Computed values

In2S2Te (I41md), Br substituting for S, 1 in 12 by HSE06 => calculated largest energy gap near the Fermi level 1.562 eV, calculated highest occupied to lowest unoccupied eigenvalue gap 0.000 eV
triclinic cesium lithium yttrium bromide (CsLi2YBr6) (P1), Zn-on-Li substitution (Zn_Li) (site 2 of 2), substituted fraction x = 1/6 by r²SCAN+D3(BJ) => calculated largest energy gap near the Fermi level 2.483 eV, calculated highest occupied to lowest unoccupied eigenvalue gap 1.027 eV
triclinic Bi2S3 (bismuth sulfide) (P-1), neutral vacancy on the S sublattice (V_S) (2-fold site), 30 atoms per supercell by DD-RSH-CAM (remark: doubtful) => calculated largest energy gap near the Fermi level 0.635 eV; vs measured: undoped Bi2S3 (orthorhombic, Pnma): band gap 1.3 eV
triclinic VNCl4 (P-1), neutral vacancy on the N sublattice (v_N), 36 atoms per supercell by HSE06+D3(BJ) => calculated largest energy gap near the Fermi level 2.183 eV, calculated highest occupied to lowest unoccupied eigenvalue gap 2.183 eV, net spin magnetisation per cell 1 μ_B, largest local magnetic moment (spin contribution) 1.047 μ_B
monoclinic gallium aluminum antimonide (Ga3Al2Sb5) (C2) by LAK => calculated largest energy gap near the Fermi level 1.188 eV, calculated highest occupied to lowest unoccupied eigenvalue gap 1.188 eV; vs measured: Al0.4Ga0.6Sb (alloy, F-43m): band gap 1.16 eV (300 K, cast ingot, p-type 8.6e17 to 2.8e18 cm-3, optical)
CuBS2 (I-42d), Re substituting for Cu, 1 in 8 by HSE06 (remark: doubtful: a missing or small moment may come from starting with too little spin, or none) => calculated largest energy gap near the Fermi level 0.897 eV, calculated highest occupied to lowest unoccupied eigenvalue gap 0.000 eV, net spin magnetisation per cell 0.000 μ_B, largest local magnetic moment (spin contribution) 0.000 μ_B; vs measured: undoped CuBS2 (I-42d): band gap 3.61 eV (powder, UV-Vis diffuse reflectance)
orthorhombic gallium aluminum antimonide (Ga2AlSb3) (Pmm2) by PBEsol => calculated largest energy gap near the Fermi level 0.382 eV, calculated highest occupied to lowest unoccupied eigenvalue gap 0.382 eV
tetragonal zirconium lead oxide (Zr3PbO8) (I-42m), neutral vacancy on the Zr sublattice (V_Zr) (4-fold site), 24 atoms per supercell by GW (G0W0 from r²SCAN) => calculated largest energy gap near the Fermi level 1.727 eV, calculated highest occupied to lowest unoccupied eigenvalue gap 1.727 eV
rhombohedral Ga2O3 (gallium oxide) (R3m), Sn-on-Ga substitution (Sn_Ga) (5-fold site), substituted fraction x = 1/14 by HSE06 => calculated largest energy gap near the Fermi level 2.951 eV, calculated highest occupied to lowest unoccupied eigenvalue gap 0.000 eV; vs measured: undoped Ga2O3 (C2/m): band gap 4.9 eV (direct)
monoclinic Ga3Al5PAs7 (Pm), neutral vacancy on the Al sublattice (V_Al) (site 2 of 5), 32 atoms per supercell by LDA => calculated largest energy gap near the Fermi level 1.160 eV, calculated highest occupied to lowest unoccupied eigenvalue gap 0.000 eV
rhombohedral barium lanthanum ruthenium oxide (Ba2LaRuO6) (R-3), N-on-O substitution (N_O), substituted fraction x = 1/18 by HISS (remark: not the ground state) => calculated largest energy gap near the Fermi level 2.518 eV, calculated highest occupied to lowest unoccupied eigenvalue gap 2.518 eV, net spin magnetisation per cell 6 μ_B, largest local magnetic moment (spin contribution) 2.011 μ_B
Ga2Al5SiP2Sb6 (Cm), close pair by r2SCAN => calculated largest energy gap near the Fermi level 0.295 eV, calculated highest occupied to lowest unoccupied eigenvalue gap 0.295 eV
tetragonal silver mercury indium telluride (AgHg2InTe4) (I-42m), Li-on-Hg substitution (Li_Hg), substituted fraction x = 1/8 by HSE06 => calculated largest energy gap near the Fermi level 0.676 eV, calculated highest occupied to lowest unoccupied eigenvalue gap 0.000 eV
KAgCO3 (Ibca), S substituting for O (4-fold site), 1 in 12 by HSE06 => calculated largest energy gap near the Fermi level 3.739 eV, calculated highest occupied to lowest unoccupied eigenvalue gap 3.739 eV
YSI, Se-on-S substitution (Se_S) in a sheet, substituted fraction x = 1/12 by HSE06 => calculated largest energy gap near the Fermi level 3.765 eV, calculated highest occupied to lowest unoccupied eigenvalue gap 3.765 eV
orthorhombic rubidium silver hafnium sulfide (Rb2Ag2HfS4) (C222), Sb-on-Hf substitution (Sb_Hf), substituted fraction x = 1/4 by RS-DDH => calculated largest energy gap near the Fermi level 1.622 eV, calculated highest occupied to lowest unoccupied eigenvalue gap 1.622 eV, net spin magnetisation per cell 1 μ_B, largest local magnetic moment (spin contribution) 0.158 μ_B
tetragonal CuIn3P2S2 (P-4m2) by B3LYP => calculated largest energy gap near the Fermi level 1.253 eV, calculated highest occupied to lowest unoccupied eigenvalue gap 1.253 eV
tetragonal Cs2SnCl4Br2 (I4/mmm) by HSE06 (remark: doubtful) => calculated largest energy gap near the Fermi level 3.284 eV
rhombohedral barium bismuth tantalum oxide (Ba2BiTaO6) (R-3), Re-on-Ta substitution (Re_Ta), substituted fraction x = 1/4 by MN15 (remark: doubtful) => calculated largest energy gap near the Fermi level 3.673 eV; vs measured: Ba2BiTaO6 (R-3): band gap 3.2 eV (film, 40 nm, optical absorption)
monoclinic thallium indium sulfide (TlIn5S6) (P21/m), Cd-on-Tl substitution (Cd_Tl), substituted fraction x = 1/4 by EV93 => calculated largest energy gap near the Fermi level 1.416 eV, calculated highest occupied to lowest unoccupied eigenvalue gap 0.000 eV
trigonal indium magnesium selenide (In16MgSe15) (P3m1) by HSE06 => calculated largest energy gap near the Fermi level 0.559 eV, calculated highest occupied to lowest unoccupied eigenvalue gap 0.000 eV
rhombohedral thallium tantalum fluoride (TlTaF6) (R-3) by HSE06 => calculated largest energy gap near the Fermi level 5.958 eV, calculated highest occupied to lowest unoccupied eigenvalue gap 5.958 eV
monoclinic sodium cobalt tin oxide (Na2CoSnO4) (P2/m), Pb-on-Sn substitution (Pb_Sn), substituted fraction x = 1/4 by GW (G0W0 from HSE06) => calculated largest energy gap near the Fermi level 2.681 eV, calculated highest occupied to lowest unoccupied eigenvalue gap 2.681 eV
orthorhombic perovskite strontium hafnate (Pnma), vanadium-on-Sr substitution, substituted fraction x = 1/8 by HSE06 => calculated largest energy gap near the Fermi level 3.295 eV, calculated highest occupied to lowest unoccupied eigenvalue gap 3.295 eV, net spin magnetisation per cell 3 μ_B, largest local magnetic moment (spin contribution) 2.398 μ_B; vs measured: SrHfO3 (Pnma): band gap 6.1 eV (film, spectroscopic ellipsometry)